Simulation summary

Calculations on ramsdellite titanium dioxide (+1% biaxial strain in the (100) plane) with GW (G₀W₀@r2SCAN) yield a theoretical band gap of 4.07 eV. Measurements on TiO2 (TiO2(B)) find a band gap of 3.0 eV (n-type).
Calculations on Na3TaF8 (C2/c) (at 2 GPa) with evGW0+BSE yield a binding energy of the lowest direct exciton of 3.373 eV, an energy of the lowest bright exciton of 8.087 eV and a refractive index at 589 nm with excitons of 1.453.
Calculations on tetragonal LaFeSi (P4/nmm, No. 129) (+1.5% biaxial strain in the (100) plane) with hybrid DFT (HSE06) yield a density of states within about 0.2 eV of the Fermi level of 0.747 states/eV per atom, an energy relative to the unstrained cell of 3.158 meV/atom and a mean in-plane stress, positive in tension of 1.637 GPa.
With TPSS, we obtain for cubic MnIrCoSn (F4̄3m, No. 216) a theoretical band gap of 0.00 eV.
Calculations on trigonal Ba₂PbTe₃ (P3̄m1, No. 164) with hybrid DFT (HSE06) yield a theoretical smallest direct gap of 2.302 eV and a hole mass (harmonic mean over directions) of 0.567 m_e.
Calculations on rhombohedral MnZrO₃ (R3c, No. 161) with DFT (PBEsol) (remark: doubtful) yield a mean electron effective mass of 1.89 electron masses.
Calculations on tetragonal Ca₂NiO₃F (P4/nmm, No. 129) with hybrid DFT (HSE06) (remark: doubtful) yield a theoretical band gap of 0.53 eV.
Calculations on tetragonal ordered BaMg₀.₇₅Cd₀.₂₅ (P4/mmm, No. 123) with hybrid DFT (HSE06) yield a theoretical band gap of 0.00 eV.
With DFT (PBEsol), we obtain for monoclinic La₃Ru₂Zn₄ (C2/m, No. 12) a formation energy of -0.25 eV per atom.
With r2SCANh, we obtain for orthorhombic Li₃NbS₂Se₂ (Cmm2, No. 35) (+1.6% biaxial strain in the (100) plane, other dimensions held) a theoretical band gap of 3.44 eV.
Calculations on monoclinic ordered AlP₀.₂₅As₀.₂₅Sb₀.₅ (Cm, No. 8) (-1.5% uniaxial strain along [001]) with DFT (PBEsol) yield a mean electron effective mass of 0.35 electron masses.
With rev-vdW-DF2, we obtain for monoclinic lead oxalate (PbC₂O₄) (C2/c, No. 15) a hole mass (harmonic mean over directions) of 1.714 m_e.
Calculations on trigonal TiMn₂Se₆ (P3̄m1, No. 164) (at 4 GPa) with hybrid DFT (HSE06) yield a theoretical band gap of 0.00 eV.
Calculations on orthorhombic BaCuGa₂ (Cmcm, No. 63) with hybrid DFT (HSE06) yield a density of states within about 0.2 eV of the Fermi level of 0.350 states/eV per atom.
With PET-OMat-S (machine-learned potential), we obtain for Ir2CoNiAl4 (P4mm) a volume of 12.8 Å³ per atom.
With DFT (r2SCAN), we obtain for SrTiV2O8 (P-3m1) (remark: doubtful) a hole mass (harmonic mean over directions) of 2.077 m_e.
Calculations on tetragonal holmium monoselenide (HoSe) (I4/mmm, No. 139) with DFT (r2SCAN) yield a net magnetic moment of 0.00 μB per atom.
With vdW-DF3-opt2, we obtain for Hf2NiCu3AlGa (P3m1) (at 2.5 GPa) a volume of 14.4 Å³ per atom.
With DFT (PBEsol), we obtain for monoclinic ZrTi₂PdSi₄ (Pm, No. 6) a volume of 15.2 Å³ per atom.
With LDA+U, we obtain for hexagonal EuMg₅ (P6/mmm, No. 191) a volume of 25.7 Å³ per atom. In the lab, EuMg5 (P63/mmc) shows a volume of 28.07 Å³/atom (diffraction).
With r2SCAN-L, we obtain for tetragonal AgBiSiSe₄ (I4̄, No. 82) a formation energy of -0.31 eV per atom.
With r2SCAN+rVV10, we obtain for trigonal ordered Hf₀.₅Zr₀.₅S₀.₂₅Se₁.₇₅ (P3m1, No. 156) a lattice constant a of 3.754 Å, a lattice constant c of 24.63 Å, a density of 6.208 g/cm³, a mean distance to the nearest neighbour of 2.658 Å, a shortest distance from Hf to its first shell of neighbours of 2.554 Å and a longest distance from Hf to its first shell of neighbours of 2.680 Å.
Calculations on monoclinic aluminum phosphate (AlPO₄) (P2₁, No. 4) with TPSS (remark: doubtful: it includes the strain energy of another functional's geometry) yield an energy relative to the P6422 structure of -9.73 meV/atom.
With DFT (PBEsol), we obtain for monoclinic zinc tungstate a mean electron effective mass of 1.37 electron masses.